Crystal  Symmetry  System  Method  Remark  Result  experiment
scheelite LiGdF₄  -  -  r²SCAN+D3, with HSE06's ε∞  -  ε_s 7.9  -
MgO  -  -  r²SCAN0  -  atomic volume 9.1 Å3/atom  volume = 9.34 Å³/atom (300 K, diffraction)
layered LiVO₂  -  -  r²SCAN+U  -  longitudinal elastic wave velocity 7.56 km s⁻¹; transverse sound velocity v_t 4.43 km s⁻¹; Debye temperature T_D 694 K  -
calciotantite (CaTa₄O₁₁)  -  -  r2SCAN  -  atomisation energy per atom 7.29 eV/atom  -
TaCl₃  C2/m  -  BLYP  it relaxed far from the starting structure  magnetic moment per atom 0.00 μ_B/atom  -
CrCl₂  Pnnm  -  LDA  in its own antiferromagnetic order  magnetic moment per atom 0.00 μ_B/atom  -
rutile CrO2  P42/mnm  -  PBEsol  -  lattice parameter a 4.392 Å; c-axis lattice parameter 2.887 Å  a = 4.421, c = 2.916 Å (rutile)
Re₂C  P6₃/mmc  -  PET-OMat, Reuss's bound at 300 K, on a structure that the potential relaxed and DFT didn't  -  bulk elastic modulus 369 GPa  bulk modulus = 375 GPa (single crystal, single-crystal XRD under compression)
zinc-blende CuCl  F-43m  -  r²SCAN+rVV10  -  lattice parameter a 5.324 Å  a = 5.406 Å (γ, cubic, 298 K)
chalcopyrite ZnSnP₂  -  -  BEEF-vdW  -  lattice parameter a 5.727 Å; c-axis lattice parameter 11.476 Å  a = 5.65, c = 11.3 Å
Mo  -  -  r²SCAN+D4  -  longitudinal elastic wave velocity 6.63 km s⁻¹; transverse sound velocity v_t 3.55 km s⁻¹; Debye temperature T_D 471 K  longitudinal speed of sound = 6.25 km/s (polycrystal, 295 K), transverse speed of sound = 3.5 km/s (polycrystal), Debye temperature = 375 K (calorimetric, heat capacity fit)
galena (PbS)  Fm-3m  -  MS2  -  orientation-averaged shear modulus G 32.0 GPa; Young's modulus (isotropic average) 81.4 GPa; isotropic transverse contraction ratio 0.272; elastic tensor component C11 144 GPa; elastic tensor component C12 17.0 GPa; elastic tensor component C13 17.0 GPa  shear modulus = 33 GPa (cubic, polycrystal, 293 K, isotropic average from single-crystal data), Young's modulus = 70.2 GPa (300 K, ultrasonic pulse-echo), Poisson's ratio = 0.27 (295 K, Voigt-Reuss-Hill average of measured elastic constants), C11 = 127 GPa (rock salt, 300 K), C12 = 29.8 GPa (galena, single crystal, 298 K)
wurtzite MgTe  -  geometry: r2SCAN-rVV10  RPA  -  atomisation energy per atom 2.90 eV/atom  MgTe (phase not stated): cohesive energy = 2.86 eV per atom (heats of formation)
A15 Zr₃Au  Pm-3n  -  PBE  -  ΔH_f -0.36 eV/atom  -
wolframite-type MgMoO4  P2/c  -  revPBE+D3  of the electrons alone, at long wavelengths  index of refraction 2.19; n_max − n_min 0.281  MgMoO4 (C2/m): refractive index = 1.84 (powder, at 589 nm, greatest principal value, grain immersion in white light)
CsDyZnTe3  Cmcm  -  HSE06  -  atomic volume 37.1 Å3/atom  volume = 35.46 Å³/atom (153 K, diffraction)
Bi₂ZnB₂O₇  Pba2  -  rev-vdW-DF2  -  atomic volume 12.3 Å3/atom  volume = 12.13 Å³/atom (293 K, diffraction)
Cu2SnS3  Cc  -  PBE0  -  atomic volume 20.3 Å3/atom  volume = 20.06 Å³/atom (293 K, diffraction)
Mn2SiO4  Pnma  -  RPBE  -  elastic tensor component C33 51.5 GPa; elastic tensor component C44 21.0 GPa; elastic tensor component C66 31.8 GPa  -
C15 HfCo2  Fd-3m  -  r²SCAN+D3  -  magnetic moment per atom 0.67 μ_B/atom  -
KYbW₂O₈  C2/c  -  PBE+D3  -  spin moment of ytterbium 0.85 Bohr magnetons  -
hexagonal Ce₃Al  -  -  RPBE  -  spin moment of cerium 0.61 Bohr magnetons  -
tetragonal Mn2B  I4/mcm  -  PBE  -  spin moment of manganese 1.23 Bohr magnetons  -
La₂Zr₂O₇ pyrochlore  -  -  r²SCAN+rVV10  -  orientation-averaged shear modulus G 90.4 GPa; Young's modulus (isotropic average) 231 GPa; isotropic transverse contraction ratio 0.278; elastic tensor component C11 286 GPa; elastic tensor component C12 118 GPa; elastic tensor component C13 118 GPa  shear modulus = 94.2 GPa (pyrochlore, ceramic, 298 K, fully dense value, ultrasonic pulse-echo), Young's modulus = 236.2 GPa (polycrystal, 95.5% dense, pulse-echo), Poisson's ratio = 0.268 (pyrochlore, 298 K, ultrasonic pulse-echo)
zircon-type LuVO₄  I4₁/amd  -  HSE06+D3  -  frequency of the highest optical mode at Γ with LO–TO splitting 1011 1/cm  -
α-KHF₂  I4/mcm  -  HSE06  -  calculated electronic band gap 9.20 eV  -
WB₄  P6₃/mmc  -  r²SCAN+D3  -  bulk elastic modulus 311 GPa  WB4 (hexagonal hP10, P63/mmc): bulk modulus = 262.5 GPa (single crystal, 295 K, single-crystal X-ray diffraction under pressure to 54 GPa)
Cs₂SO₄  Pnma  -  PBE0  the highest polar mode's  zone-center transverse-optic mode frequency ω_TO 1157 1/cm  -
Rb  Im-3m  -  rVV10  -  lattice parameter a 5.470 Å  a = 5.63 Å (bcc)
Ti₅Ge₃  P6₃/mcm  -  revTPSS  -  magnetic moment per atom 0.00 μ_B/atom  -
α-BeSO₄  -  -  HSEsol  -  ΔH_f -2.01 eV/atom  formation enthalpy = -1200.8 kJ/mol (tetragonal, 298 K)
InF₃  R-3c  -  PBE  -  ΔH_f -2.49 eV/atom  formation enthalpy = -1189 kJ/mol, or -3.081 eV/atom